DFT results

We ran r²SCAN on tetragonal CrWO5 (P4/n) and found that its max. atomic spin moment m_s is 2.290 Bohr magnetons.
When orthorhombic perovskite LaCrO3 (lattice fixed to that of YCrO3) is calculated with r²SCAN, the max. atomic spin moment m_s is 2.312 Bohr magnetons. In the lab, unstrained LaCrO3 (Pnma) shows an ordered moment of 2.8 μB (powder, for Cr, neutron diffraction).
We ran GGA-PBE on rhombohedral ZrV2Cu9 (R-3m) and found that its max. atomic spin moment m_s is 2.190 Bohr magnetons.
When monoclinic Cs2Cu2Cl3Br3 (Cm) (+1.6% strain applied along the [010] axis) is calculated with GGA-PBEsol, the max. atomic spin moment m_s is 0.466 Bohr magnetons.
When rhombohedral Li2MnV3O8 (R3m) (pressure: 2 GPa, input structure: R3) is calculated with AM05, the max. atomic spin moment m_s is 4.125 Bohr magnetons and the ΔH relative to R3m is 0.00 meV/atom.
When VAsCl (Amm2) (-3% biaxial strain in the (100) plane) is calculated with vdW-DF (remark: doubtful), the max. atomic spin moment m_s is 0.839 Bohr magnetons.
We ran GGA-PBEsol on rhombohedral Mn2ZrTiO6 (R3) (+3.6% biaxial (0001) strain at constant perpendicular cell length) (remark: not the ground state) and found that its max. atomic spin moment m_s is 4.017 Bohr magnetons and its direction-averaged in-plane stress σ_ip (positive for tension) is 11.73 GPa.
We ran PBE+U on monoclinic K2VCrF8 (P2/c) and found that its max. atomic spin moment m_s is 2.910 Bohr magnetons.
We ran HSE on monoclinic HfTi2VO8 (P2) ((010) in-plane biaxial strain of +1.6%) and found that its max. atomic spin moment m_s is 0.778 Bohr magnetons.
When a sheet of FeTe is calculated with HSE03, the max. atomic spin moment m_s is 2.928 Bohr magnetons.
When GdNi4Pb2 (I4/mcm) is calculated with PBE+U, the max. atomic spin moment m_s is 6.940 Bohr magnetons.
When monoclinic Co2Ni11In9 (C2/m) is calculated with GGA-PBE, the max. atomic spin moment m_s is 0.860 Bohr magnetons.
When FeVO4-II (shear strain of +2.25% between the [001] and [010] directions) is calculated with r²SCAN0 (remark: not the ground state), the max. atomic spin moment m_s is 4.312 Bohr magnetons. In the lab, unstrained FeVO4 (P-1) shows an ordered moment of 4.51 μB (for Fe, the largest of three sites, along the ellipse's major axis, at 2 K, by neutron diffraction).
We ran r²SCAN on Li2MnO2 (Immm) (remark: not the ground state; doubtful: the run may have ended in a false, metastable or unconverged electronic or spin state) and found that its max. atomic spin moment m_s is 2.573 Bohr magnetons.
When cubic Mg3TiNi2 (Fd-3m) is calculated with GGA-PBE, the max. atomic spin moment m_s is 0.000 Bohr magnetons.
We ran PBE+U on orthorhombic Rb4MnPd3F12 (Cmmm) and found that its max. atomic spin moment m_s is 4.610 Bohr magnetons.
When monoclinic CdMn2ZnTe4 (Cm) ((001) in-plane biaxial strain of -1%) is calculated with GGA-PBE, the max. atomic spin moment m_s is 4.792 Bohr magnetons.
We ran PBE+U on monoclinic Li2CrO3 (C2/c) and found that its max. atomic spin moment m_s is 2.100 Bohr magnetons.
When ZrVCo6 (P63/mmc) is calculated with GGA-PBE, the max. atomic spin moment m_s is 1.010 Bohr magnetons.
When orthorhombic Sc2Fe3NiSi4 (Pma2) is calculated with GGA-PBE, the max. atomic spin moment m_s is 1.450 Bohr magnetons.
When orthorhombic Rh4Ni4Zn5C4 (Cmmm) is calculated with GGA-PBE, the max. atomic spin moment m_s is 0.000 Bohr magnetons.
We ran r²SCAN on orthorhombic BaCo4InO7 (Cmc21) and found that its max. atomic spin moment m_s is 2.730 Bohr magnetons.
We ran PBE+U on Gd2V2Cr2P5 (Ibam) and found that its max. atomic spin moment m_s is 6.910 Bohr magnetons.
When Nd2CuO4 (I4/mmm) is calculated with HSE, the max. atomic spin moment m_s is 2.812 Bohr magnetons. Experiment gives it an ordered moment of 1.3 μB (for Nd, 0.4 K, neutron diffraction).
We ran PBE0 on AgCrTe2 (R3m) and found that its max. atomic spin moment m_s is 3.305 Bohr magnetons.
We ran r²SCAN on orthorhombic PbFeBO4 (Pnma) and found that its max. atomic spin moment m_s is 4.130 Bohr magnetons.
When MnTiO3-I ((0001) in-plane biaxial strain of -4.5%) is calculated with AM05, the max. atomic spin moment m_s is 4.105 Bohr magnetons. In the lab, unstrained MnTiO3 (R-3) shows an ordered moment of 4.529 μB (for Mn, 5 K, neutron powder diffraction).
We ran PBE+U on Li5Cr4CoO10 (R-3m) and found that its max. atomic spin moment m_s is 2.950 Bohr magnetons.
When MnTe (P63/mmc) is calculated with GGA-PBE, the max. atomic spin moment m_s is 3.648 Bohr magnetons. Measurements on it find an ordered moment of 5 μB (NiAs type, for Mn).
When orthorhombic LaMnCu5 (Pnma) is calculated with GGA-PBE, the max. atomic spin moment m_s is 3.830 Bohr magnetons.
We ran GGA-PBEsol on rhombohedral CrAl3O6 (R3) and found that its max. atomic spin moment m_s is 2.351 Bohr magnetons.
We ran r²SCAN+rVV10 on tetragonal In2MnF4 (I4/mmm) and found that its max. atomic spin moment m_s is 4.201 Bohr magnetons.